Measurements on C10H2I2O2S2 (P21/c) find a volume of 16.37 Å³/atom (93 K, diffraction). r2SCAN+D3(BJ) predicts that C10H2I2O2S2 in P21/c has a cell volume per atom of 16.2 Å³/atom.
TM predicts that Sr3Sb2O8 in R-3m, rhombohedral (+2% biaxial strain in the (0001) plane, other dimensions held) has a calculated band gap of 2.74 eV.